DFT results

* WNbS₂Se₂ (space group #187): BEEF-vdW (remark: without LO-TO splitting) ω_max(Γ) 398 cm^-1
* PtTe (space group #166), -0.8% biaxial strain parallel to (0001): HISS theoretical band gap 0.00 eV [lab value: unstrained PtTe (R-3m): band gap = 0 eV (a metal, no gap)]
* AlPO₃Se (space group #1): DFT (PBEsol) CBM effective mass 0.46 m_0
* Cu₂CaGeSe₄ (space group #121): DFT (PBEsol) stiffness matrix element C13 51.02 GPa, stiffness matrix element C33 50.11 GPa, stiffness matrix element C44 9.17 GPa, Poisson's ratio from the Hill-averaged bulk and shear moduli 0.418, longitudinal acoustic velocity (polycrystalline average) 3.724 km s⁻¹, vt (polycrystal) 1.397 km s⁻¹
* HfTaPtSe₆ (space group #156): rVV10 volume 23.8 Å³/atom
* La₂CuO₂ (space group #139), cell parameters taken from La₂ZnO₂: DFT (PBEsol) (remark: doubtful) electrical resistivity at 300 K 71.8 μΩ cm
* CuAl₃ (space group #164): DFT (PBEsol) DOS near EF (about ±0.2 eV) 0.306 states/eV per atom, average vF 10.85 10⁵ m/s, Drude plasma energy ħω_p averaged over directions 9.179 eV, unscreened plasma energy in the basal plane 8.908 eV, bare c-axis plasma frequency ωp,c 9.698 eV, ρ × λ (directional average) 7.352 10⁻¹⁶ Ω m²
* ordered Ba₀.₂₅Ca₀.₇₅Te (space group #221): DFT (PBEsol) direction-averaged hole mass mh (harmonic mean) 0.309 m_0, G_VRH 22.25 GPa, isotropic Young's modulus in the Voigt–Reuss–Hill (VRH) scheme 55.79 GPa, stiffness matrix element C11 89.42 GPa, stiffness matrix element C12 11.87 GPa
* Mg5S4Te (space group I-4m2), +2% biaxial strain in the (001) plane, other dimensions held: MACE-MPA-0 (machine-learned potential) strain-induced change in total energy 6.351 meV/atom, mean biaxial stress (tension positive) 1.954 GPa
* kotulskite (PdTe) (space group #194), uniaxially strained by +2.4% along [1-100]: r2SCAN+rVV10 (remark: doubtful) average vF 5.777 10⁵ m/s
* MgMnP (space group P4/nmm): DFT (r2SCAN) total magnetic moment per atom 0.81 μB per atom
* MgMoSe₄ (space group #13): WC volume 22.9 Å³/atom
* KLaO2 (space group P63/mmc): DFT (LDA) static εr 16.4
* CsPbSb (space group P63mc): DFT (r2SCAN) density 5.837 g/cm3, average nearest-neighbor distance ⟨dNN⟩ 3.273 angstrom, a-axis length 4.660 angstrom, c lattice constant 13.97 angstrom, average Cs-site bond length (7 nearest neighbors) 3.950 angstrom
* ordered MoOBr₀.₅Cl₃.₅ (space group #1): r2SCAN+D3(BJ) volume 23.8 Å³/atom
* Pb4CdS5 (space group R-3m): revPBE0 theoretical band gap 1.76 eV
* TiNbCAs (space group #187): optB88-vdW DOS near EF (about ±0.2 eV) 0.328 states/eV per atom
* YSc3S6 (space group Cm): PET-OMAD-S+D3(BJ) (machine-learned potential) formation enthalpy -2.06 eV atom⁻¹
* CsScSe2 (space group R-3m): DFT (PBEsol) direction-averaged hole mass mh (harmonic mean) 0.369 m_0, G_VRH 25.63 GPa, isotropic Young's modulus in the Voigt–Reuss–Hill (VRH) scheme 64.02 GPa, stiffness matrix element C11 74.02 GPa, stiffness matrix element C12 21.78 GPa
* HfZrNiSi₃ (space group #38): MACE-MPA-0 (machine-learned potential) lowest optical phonon frequency at Γ (imaginary shown as negative) 93.68 cm^-1
* Ta₂WO₈ (space group #8), +2.25% biaxial strain parallel to (001): hybrid DFT (HSE06) lowest optical phonon frequency at Γ (imaginary shown as negative) -340.9 cm^-1
* La₂YLuO₆ (space group #14): DFT (PBEsol) (remark: without LO-TO splitting) ω_max(Γ) 613 cm^-1
* ordered Mg₀.₅Cd₀.₂₅Zn₀.₂₅Se (space group #38): r2SCAN+rVV10 CBM effective mass 0.17 m_0
* BeCd4S4Se (space group R3m): DFT (PBEsol) (remark: without LO-TO splitting) ω_max(Γ) 594 cm^-1